Relaxed structures from a DFT study of InSb (F-43m) with Sn on 1.56% of the In sites (2.3×10²⁰ cm⁻³); periodic array of neutral dopants, at the undoped r2SCAN+rVV10 lattice

They can include metastable forms, forms that only their symmetry keeps from distorting, and reference structures, such as a clean host or a free molecule. Many lattices were held, and may come from another functional.

A doped cell (63 In, 64 Sb and 1 Sn atoms), relaxed in r2SCAN on the undoped crystal's lattice:
128
Lattice="0 13.0415 13.0415 13.0415 0 13.0415 13.0415 13.0415 0" pbc="T T T"
Sn 0 0 0
In 6.521 6.521 0.001
Sb 1.648 1.648 1.648
Sb 4.89 4.89 1.636
Sb 8.152 8.152 1.636
Sb 11.394 11.394 1.648
Sb 4.89 1.636 4.89
Sb 1.636 4.89 4.89
Sb 8.15 4.891 4.891
Sb 4.891 8.15 4.891
Sb 11.406 8.152 4.89
Sb 8.152 11.406 4.89
Sb 14.671 11.412 4.903
Sb 11.412 14.671 4.903
In 6.521 0.001 6.521
In 0.001 6.521 6.521
In 6.521 6.521 6.521
In 13.041 6.521 6.521
In 9.782 9.782 6.524
In 6.521 13.041 6.521
In 13.041 13.041 6.534
In 16.301 16.301 6.524
Sb 8.152 1.636 8.152
Sb 4.891 4.891 8.15
Sb 11.406 4.89 8.152
Sb 1.636 8.152 8.152
Sb 8.15 8.15 8.15
Sb 14.669 8.151 8.151
Sb 4.89 11.406 8.152
Sb 11.409 11.409 8.156
Sb 17.932 11.414 8.151
Sb 8.151 14.669 8.151
Sb 14.673 14.673 8.156
Sb 11.414 17.932 8.151
In 9.782 6.524 9.782
In 6.524 9.782 9.782
In 13.044 9.782 9.782
In 9.782 13.044 9.782
In 16.301 13.039 9.782
In 13.039 16.301 9.782
In 19.559 16.301 9.782
In 16.301 19.559 9.782
Sb 11.394 1.648 11.394
Sb 8.152 4.89 11.406
Sb 14.671 4.903 11.412
Sb 4.89 8.152 11.406
Sb 11.409 8.156 11.409
Sb 17.932 8.151 11.414
Sb 1.648 11.394 11.394
Sb 8.156 11.409 11.409
Sb 14.671 11.412 11.412
Sb 21.18 11.412 11.412
Sb 4.903 14.671 11.412
Sb 11.412 14.671 11.412
Sb 17.927 14.673 11.409
Sb 8.151 17.932 11.414
Sb 14.673 17.927 11.409
Sb 11.412 21.18 11.412
In 6.521 6.521 13.041
In 13.041 6.534 13.041
In 9.782 9.782 13.044
In 16.301 9.782 13.039
In 6.534 13.041 13.041
In 13.041 13.041 13.041
In 19.549 13.041 13.041
In 9.782 16.301 13.039
In 16.301 16.301 13.044
In 13.041 19.549 13.041
In 22.809 16.316 13.063
In 16.316 22.809 13.063
Sb 11.412 4.903 14.671
Sb 8.151 8.151 14.669
Sb 14.673 8.156 14.673
Sb 4.903 11.412 14.671
Sb 11.412 11.412 14.671
Sb 17.927 11.409 14.673
Sb 8.156 14.673 14.673
Sb 14.671 14.671 14.671
Sb 21.18 14.671 14.671
Sb 11.409 17.927 14.673
Sb 17.932 17.932 14.669
Sb 14.671 21.18 14.671
In 16.301 6.524 16.301
In 13.039 9.782 16.301
In 19.559 9.782 16.301
In 9.782 13.039 16.301
In 16.301 13.044 16.301
In 22.809 13.063 16.316
In 6.524 16.301 16.301
In 13.044 16.301 16.301
In 19.556 16.307 16.307
In 26.061 16.316 16.316
In 9.782 19.559 16.301
In 16.307 19.556 16.307
In 22.818 19.568 16.307
In 13.063 22.809 16.316
In 19.568 22.818 16.307
In 16.316 26.061 16.316
Sb 11.414 8.151 17.932
Sb 8.151 11.414 17.932
Sb 14.673 11.409 17.927
Sb 11.409 14.673 17.927
Sb 17.932 14.669 17.932
Sb 14.669 17.932 17.932
Sb 21.192 17.932 17.932
Sb 17.932 21.192 17.932
In 13.041 13.041 19.549
In 16.301 9.782 19.559
In 9.782 16.301 19.559
In 16.307 16.307 19.556
In 22.818 16.307 19.568
In 19.562 19.562 19.562
In 16.307 22.818 19.568
In 22.818 22.818 19.556
Sb 11.412 11.412 21.18
Sb 14.671 14.671 21.18
Sb 17.932 17.932 21.192
Sb 21.192 21.192 21.192
In 16.316 13.063 22.809
In 13.063 16.316 22.809
In 19.568 16.307 22.818
In 16.307 19.568 22.818
In 22.818 19.556 22.818
In 19.556 22.818 22.818
In 26.061 22.809 22.809
In 22.809 26.061 22.809
In 16.316 16.316 26.061
In 22.809 22.809 26.061
